Simulation summary

According to DFT-LDA, Cd2SeTe in P3m1 (at 2 GPa) has a cell volume per atom of 29 Å^3/atom.
At the HSE06 hybrid DFT level, ordered ZnSn0.5Ge0.5O3 in R3, no. 146 shows a theoretical E_gap of 2.9 eV.
According to PET-MAD-S 1.6 (machine-learned potential), ThCu2Si2 in P4/nmm has a cell volume per atom of 16 Å^3/atom.
At the HSE06 hybrid DFT level, WMoSi4 in P2 (-3% biaxial strain in the (001) plane) shows a theoretical E_gap of 0.6 eV.
At the PET-OMat-S (machine-learned potential) level, MoHf2C3 in P63mc, no. 186 (+4.5% uniaxial strain along [11-20]) shows a cell volume per atom of 15 Å^3/atom.
According to AM05, tetragonal tungsten disilicide (-2.25% biaxial strain in the (100) plane) has a density of electronic states g(E) within roughly 0.2 eV on either side of the Fermi level of 0.093 states/eV per atom, a total energy per atom referenced to zero strain of 25.16 meV/atom and an average of the two in-plane principal stresses (tension taken as positive) of -13.54 GPa.
According to PET-OMat-S (machine-learned potential), TaW2N3 in I4/mmm, no. 139 has an elastic tensor component C44 of 21.91 GPa and a polycrystalline Poisson's ratio ν (Hill average) of 0.369.
At the GGA-PBE level, wurtzite aluminum antimonide shows a cell volume per atom of 30 Å^3/atom. In the lab, AlSb (F-43m) shows a volume of 28.86 Å³/atom (diffraction).